vdW-DF-cx gives BN in F-43m an isotropic shear modulus of 381 GPa, an isotropic Young's modulus of 855 GPa, an isotropic Poisson's ratio of 0.121, an elastic constant C11 of 776 GPa, an elastic constant C12 of 175 GPa and an elastic constant C13 of 175 GPa. When BN (F-43m) is measured, the shear modulus is 405 GPa (cubic (c-BN)), the Young's modulus is 847 GPa (cubic), the Poisson's ratio is 0.12 (single crystal, dense-aggregate value from single-crystal elastic constants), the C11 is 820 GPa (cubic, 298 K) and the C12 is 190 GPa. PBEsol predicts that orthorhombic BaMnF$_4$ in Cmc2$_1$ has an isotropic shear modulus of 21.8 GPa, an isotropic Young's modulus of 57.9 GPa, an isotropic Poisson's ratio of 0.332, an elastic constant C11 of 136 GPa, an elastic constant C12 of 41.4 GPa and an elastic constant C13 of 59.9 GPa. HSEsol gives Ti$_2$CS MAX phase an isotropic shear modulus of 156 GPa, an isotropic Young's modulus of 375 GPa, an isotropic Poisson's ratio of 0.204, an elastic constant C11 of 385 GPa, an elastic constant C12 of 119 GPa and an elastic constant C13 of 119 GPa. Experiment gives Ti2CS (P63/mmc) a shear modulus of 125 GPa (hexagonal 211 MAX phase, ceramic, 300 K, ultrasonic echo-pulse), a Young's modulus of 291 GPa (polycrystal, sound velocity) and a Poisson's ratio of 0.16 (ultrasonic pulse-echo sound velocities). r2SCANh predicts that Nb2CAs MAX phase in P63/mmc has an isotropic shear modulus of 141 GPa, an isotropic Young's modulus of 350 GPa, an isotropic Poisson's ratio of 0.240, an elastic constant C11 of 372 GPa, an elastic constant C12 of 121 GPa and an elastic constant C13 of 160 GPa. LAK gives orthorhombic perovskite LaGaO$_3$ an isotropic shear modulus of 88.5 GPa, an isotropic Young's modulus of 227 GPa, an isotropic Poisson's ratio of 0.280, an elastic constant C11 of 274 GPa, an elastic constant C12 of 108 GPa and an elastic constant C13 of 106 GPa. RPBE gives Hf2SnC MAX phase in P63/mmc an isotropic shear modulus of 81.4 GPa, an isotropic Young's modulus of 202 GPa, an isotropic Poisson's ratio of 0.240, an elastic constant C11 of 230 GPa, an elastic constant C12 of 56.3 GPa and an elastic constant C13 of 93.1 GPa. When it is measured, the Young's modulus is 237 GPa. revPBE gives rock-salt SnTe an isotropic shear modulus of 26.4 GPa, an isotropic Young's modulus of 64.0 GPa, an isotropic Poisson's ratio of 0.214, an elastic constant C11 of 105 GPa, an elastic constant C12 of 3.3 GPa and an elastic constant C13 of 3.3 GPa. Experiment gives it a shear modulus of 19.7 GPa (ultrasonic pulse echo), a Young's modulus of 51.2 GPa (ultrasonic pulse echo), a Poisson's ratio of 0.267 (isotropic average of measured elastic constants), a C11 of 112.5 GPa (298 K) and a C12 of 2.1 GPa (298 K). revPBE predicts that fcc Cu has an isotropic shear modulus of 48.3 GPa, an isotropic Young's modulus of 129 GPa, an isotropic Poisson's ratio of 0.334, an elastic constant C11 of 163 GPa, an elastic constant C12 of 112 GPa and an elastic constant C13 of 112 GPa. Experimentally, it has a shear modulus of 44 GPa (fcc), a Young's modulus of 123 GPa (fcc), a Poisson's ratio of 0.35 (298 K), a C11 of 168 GPa (single crystal, 300 K) and a C12 of 121.4 GPa (single crystal, 300 K). revPBE+D3 predicts that diopside (CaMgSi$_2$O$_6$) in C2/c has an isotropic shear modulus of 70.6 GPa, an isotropic Young's modulus of 175 GPa, an isotropic Poisson's ratio of 0.239, an elastic constant C11 of 211 GPa, an elastic constant C12 of 74.1 GPa and an elastic constant C13 of 58.1 GPa. Experiment gives it a shear modulus of 67 GPa (Ca-pyroxene), a Young's modulus of 170 GPa (diopside, sintered bioceramic) and a Poisson's ratio of 0.26 (diopside). AM05 predicts that wurtzite ZnS in P6$_3$mc has an isotropic shear modulus of 34.9 GPa, an isotropic Young's modulus of 90.7 GPa, an isotropic Poisson's ratio of 0.299, an elastic constant C11 of 124 GPa, an elastic constant C12 of 55.7 GPa and an elastic constant C13 of 42.4 GPa. Experiment gives it a shear modulus of 33.3 GPa (single crystal), a Young's modulus of 87.3 GPa (single crystal), a Poisson's ratio of 0.31 (single crystal), a C11 of 131.2 GPa, a C12 of 66.3 GPa and a C13 of 50.9 GPa. LAK gives alpha-Zr an isotropic shear modulus of 47.2 GPa, an isotropic Young's modulus of 121 GPa, an isotropic Poisson's ratio of 0.280, an elastic constant C11 of 156 GPa, an elastic constant C12 of 61.2 GPa and an elastic constant C13 of 55.9 GPa. Experimentally, it has a shear modulus of 36 GPa (polycrystal, 298 K, arc-melted sponge Zr, dynamic), a Young's modulus of 99 GPa (polycrystal, 325 K, quasistatic, commercial heat-exchanger material), a Poisson's ratio of 0.33 (α, hcp, polycrystal), a C11 of 143.4 GPa (hcp, single crystal, 298 K), a C12 of 72.8 GPa (hcp, single crystal, 298 K) and a C13 of 67 GPa (experimental value quoted from Landolt-Börnstein). vdW-DF2 gives hcp Tl an isotropic shear modulus of 4.00 GPa, an isotropic Young's modulus of 11.2 GPa, an isotropic Poisson's ratio of 0.405, an elastic constant C11 of 23.5 GPa, an elastic constant C12 of 18.5 GPa and an elastic constant C13 of 15.7 GPa. When it is measured, the shear modulus is 2.75 GPa (hcp), the Young's modulus is 7.94 GPa (293 K, annealed), the Poisson's ratio is 0.45 (polycrystal, 295 K), the C11 is 40.8 GPa (single crystal, 300 K, ultrasonic pulse-echo), the C12 is 35.4 GPa (alpha, hcp, single crystal, 295 K, adiabatic) and the C13 is 29.9 GPa (hexagonal, single crystal, 298 K). SCAN predicts that cubic TlCl in Pm$\bar{3}$m has an isotropic shear modulus of 11.0 GPa, an isotropic Young's modulus of 29.3 GPa, an isotropic Poisson's ratio of 0.330, an elastic constant C11 of 46.2 GPa, an elastic constant C12 of 20.0 GPa and an elastic constant C13 of 20.0 GPa. In the lab, it shows a shear modulus of 9.43 GPa (CsCl type, 298 K, Hill average from single-crystal constants, ultrasonic pulse), a Young's modulus of 25 GPa, a Poisson's ratio of 0.33 (CsCl type, 300 K, Hill average from single-crystal constants, ultrasonic pulse), a C11 of 40.1 GPa (single crystal) and a C12 of 15.3 GPa (single crystal). revPBE+D3 predicts that fcc Ir in Fm-3m has an isotropic shear modulus of 252 GPa, an isotropic Young's modulus of 621 GPa, an isotropic Poisson's ratio of 0.234, an elastic constant C11 of 650 GPa, an elastic constant C12 of 257 GPa and an elastic constant C13 of 257 GPa. In experiments on it, the shear modulus is 214 GPa, the Young's modulus is 517 GPa (fcc, 293 K, static), the Poisson's ratio is 0.26 (fcc, 293 K), the C11 is 580 GPa (single crystal, 300 K) and the C12 is 242 GPa (fcc, 298 K). vdW-DF-cx gives cubic BaF2 in Fm-3m an isotropic shear modulus of 24.6 GPa, an isotropic Young's modulus of 64.8 GPa, an isotropic Poisson's ratio of 0.316, an elastic constant C11 of 91.6 GPa, an elastic constant C12 of 42.2 GPa and an elastic constant C13 of 42.2 GPa. Measurements on it find a shear modulus of 25.49 GPa (fluorite, single crystal, 298 K, Hill average of single-crystal constants, ultrasonic pulse), a Young's modulus of 65.8 GPa, a Poisson's ratio of 0.31 (cubic, 293 K, polycrystal average from single-crystal data), a C11 of 91.99 GPa (single crystal, 298 K) and a C12 of 40.3 GPa (fluorite, single crystal). r2SCAN0 gives cubic EuO in Fm$\bar{3}$m an isotropic shear modulus of 63.7 GPa, an isotropic Young's modulus of 158 GPa, an isotropic Poisson's ratio of 0.238, an elastic constant C11 of 204 GPa, an elastic constant C12 of 48.8 GPa and an elastic constant C13 of 48.8 GPa. Experiment gives EuO (Fm-3m) a C11 of 192 GPa (78 K) and a C12 of 42.5 GPa (78 K). HSE06 gives chalcopyrite AgGaSe2 in I-42d an isotropic shear modulus of 19.4 GPa, an isotropic Young's modulus of 52.1 GPa, an isotropic Poisson's ratio of 0.341, an elastic constant C11 of 74.3 GPa, an elastic constant C12 of 45.9 GPa and an elastic constant C13 of 46.6 GPa. Measurements on it find a C11 of 80.1 GPa (inelastic neutron scattering), a C12 of 51.6 GPa (inelastic neutron scattering) and a C13 of 52.6 GPa (inelastic neutron scattering). AM05 predicts that sodium beta-alumina (NaAl$_{11}$O$_{17}$) has an isotropic shear modulus of 71.0 GPa, an isotropic Young's modulus of 185 GPa, an isotropic Poisson's ratio of 0.302, an elastic constant C11 of 322 GPa, an elastic constant C12 of 127 GPa and an elastic constant C13 of 67.0 GPa. In the lab, NaAl11O17 (P63/mmc) shows a Young's modulus of 210 GPa (β-Al2O3), a Poisson's ratio of 0.25 (β-Al2O3), a C11 of 338 GPa (beta alumina, single crystal, inelastic neutron scattering) and a C12 of 136 GPa (beta alumina, single crystal, optical interferometry). LAK predicts that Ca2MgSi2O7 in P-421m has an isotropic shear modulus of 42.8 GPa, an isotropic Young's modulus of 112 GPa, an isotropic Poisson's ratio of 0.314, an elastic constant C11 of 166 GPa, an elastic constant C12 of 90.5 GPa and an elastic constant C13 of 56.3 GPa. Experiment gives it a C11 of 175 GPa (295 K, piezoelectric resonance) and a C13 of 66 GPa (295 K, piezoelectric resonance). vdW-DF-cx predicts that Ti$_2$InC MAX phase has an isotropic shear modulus of 104 GPa, an isotropic Young's modulus of 251 GPa, an isotropic Poisson's ratio of 0.200, an elastic constant C11 of 301 GPa, an elastic constant C12 of 72.1 GPa and an elastic constant C13 of 61.4 GPa. PBE+D3 gives CaB3O3(OH)5·4H2O in P21/c an isotropic shear modulus of 18.6 GPa, an isotropic Young's modulus of 47.0 GPa, an isotropic Poisson's ratio of 0.264, an elastic constant C11 of 65.9 GPa, an elastic constant C12 of 19.0 GPa and an elastic constant C13 of 20.3 GPa. PBE+D3 predicts that hexagonal Ti$_2$GaN in P6$_3$/mmc has an isotropic shear modulus of 121 GPa, an isotropic Young's modulus of 293 GPa, an isotropic Poisson's ratio of 0.217, an elastic constant C11 of 326 GPa, an elastic constant C12 of 86.1 GPa and an elastic constant C13 of 106 GPa. r2SCAN+D4 predicts that BaB6 in Pm-3m has an isotropic shear modulus of 142 GPa, an isotropic Young's modulus of 325 GPa, an isotropic Poisson's ratio of 0.145, an elastic constant C11 of 404 GPa, an elastic constant C12 of 26.1 GPa and an elastic constant C13 of 26.1 GPa. As measured, it has a Young's modulus of 385 GPa (298 K). r2SCAN+rVV10 predicts that monoclinic ZnWO$_4$ has an isotropic shear modulus of 59.9 GPa, an isotropic Young's modulus of 161 GPa, an isotropic Poisson's ratio of 0.341, an elastic constant C11 of 250 GPa, an elastic constant C12 of 122 GPa and an elastic constant C13 of 130 GPa. r2SCAN predicts that B2 YMg in Pm-3m has an isotropic shear modulus of 25.6 GPa, an isotropic Young's modulus of 64.3 GPa, an isotropic Poisson's ratio of 0.258, an elastic constant C11 of 59.1 GPa, an elastic constant C12 of 36.8 GPa and an elastic constant C13 of 36.8 GPa. In experiments on it, the shear modulus is 26.8 GPa (Voigt average from measured stiffnesses), the C11 is 53.3 GPa and the C12 is 36.4 GPa. r2SCAN gives tetragonal YNi$_2$B$_2$C in I4/mmm an isotropic shear modulus of 82.1 GPa, an isotropic Young's modulus of 216 GPa, an isotropic Poisson's ratio of 0.315, an elastic constant C11 of 300 GPa, an elastic constant C12 of 148 GPa and an elastic constant C13 of 143 GPa. Experiment gives it a C11 of 294 GPa (single crystal, 300 K, resonant ultrasound spectroscopy), a C12 of 145 GPa (300 K, time of flight) and a C13 of 125 GPa (single crystal, 300 K, resonant ultrasound spectroscopy). rVV10 gives Nb in Im-3m an isotropic shear modulus of 34.8 GPa, an isotropic Young's modulus of 97.7 GPa, an isotropic Poisson's ratio of 0.405, an elastic constant C11 of 241 GPa, an elastic constant C12 of 135 GPa and an elastic constant C13 of 135 GPa. When it is measured, the shear modulus is 37.5 GPa (bcc), the Young's modulus is 105 GPa (293 K, isotropic aggregate), the Poisson's ratio is 0.39 (298 K), the C11 is 246 GPa (single crystal, 300 K) and the C12 is 135 GPa (single crystal, 300 K). r2SCANh gives alpha-Fe2O3 in R-3c an isotropic shear modulus of 94.5 GPa, an isotropic Young's modulus of 248 GPa, an isotropic Poisson's ratio of 0.315, an elastic constant C11 of 374 GPa, an elastic constant C12 of 178 GPa and an elastic constant C13 of 146 GPa. In the lab, Fe2O3 (R-3c) shows a shear modulus of 91.04 GPa (α-Al2O3 type (trigonal), polycrystal, 298 K, resonance), a Young's modulus of 228 GPa (298 K), a Poisson's ratio of 0.27 (hematite, approximate) and a C11 of 355.9 GPa (single crystal, 298 K, ultrasonic). AM05 predicts that tetragonal MgF$_2$ has an isotropic shear modulus of 50.3 GPa, an isotropic Young's modulus of 128 GPa, an isotropic Poisson's ratio of 0.271, an elastic constant C11 of 128 GPa, an elastic constant C12 of 80.7 GPa and an elastic constant C13 of 58.5 GPa. As measured, MgF2 (P42/mnm) has a shear modulus of 53.9 GPa, a Young's modulus of 140 GPa (single crystal), a Poisson's ratio of 0.269, a C11 of 137 GPa (tetragonal, single crystal, 298 K), a C12 of 89.5 GPa (sellaite, single crystal) and a C13 of 61.5 GPa (tetragonal, single crystal, 298 K). LAK gives NaCl-type TbN an isotropic shear modulus of 123 GPa, an isotropic Young's modulus of 295 GPa, an isotropic Poisson's ratio of 0.201, an elastic constant C11 of 322 GPa, an elastic constant C12 of 85.6 GPa and an elastic constant C13 of 85.6 GPa. BLYP gives Ta$_2$AlC MAX phase in P6$_3$/mmc an isotropic shear modulus of 109 GPa, an isotropic Young's modulus of 272 GPa, an isotropic Poisson's ratio of 0.244, an elastic constant C11 of 305 GPa, an elastic constant C12 of 104 GPa and an elastic constant C13 of 121 GPa. In the lab, it shows a shear modulus of 121 GPa (211 MAX phase), a Young's modulus of 292 GPa (polycrystal, experiment) and a Poisson's ratio of 0.2 (211 MAX phase). RPBE predicts that AlB2-type TaB$_2$ in P6/mmm has an isotropic shear modulus of 188 GPa, an isotropic Young's modulus of 464 GPa, an isotropic Poisson's ratio of 0.237, an elastic constant C11 of 575 GPa, an elastic constant C12 of 140 GPa and an elastic constant C13 of 200 GPa. Experiment gives it a shear modulus of 228 GPa (powder) and a Young's modulus of 551 GPa.